When CaInAlCl5F in P1 is calculated with HSE06, the directionally averaged hole effective mass (harmonic mean) is 1.009 m0 and the energy relative to the composition-weighted average of CaInAlF$_6$ and CaInAlCl$_6$ in their P312 forms is -6.302 meV per atom.

When tetragonal XeF$_2$ in I4/mmm (at p = 4 GPa) is calculated with HSE06+D3, the length of lattice vector a is 3.984 Å, the c lattice constant is 6.920 Å, the theoretical density is 5.119 g cm⁻³, the mean nearest-neighbour distance is 1.992 Å, the minimum first-shell distance around F is 1.992 Å and the longest F–neighbour distance in the first coordination sphere is 1.992 Å. When XeF2 (I4/mmm) at ambient pressure is measured, a = 4.219, c = 6.991 Å (single crystal, 100 K, single-crystal X-ray diffraction). When XeF2 (tetragonal, I4/mmm) at ambient pressure is measured, the density is 4.32 g/cm³ (calculated from crystal structure).

When Y2Zn4AlGa3 in C222 is calculated with r²SCAN+SOC, the calculated band gap E$_g$ is 0.00 eV.

We ran PBEsol on epsilon-FeSi-type NiSi ((001) biaxial strain, ε$_∥$ = -3%, ε$_⊥$ = 0) and found that its lowest optical-branch frequency at the BZ center (negative for an imaginary mode) is 110.2 cm^-1.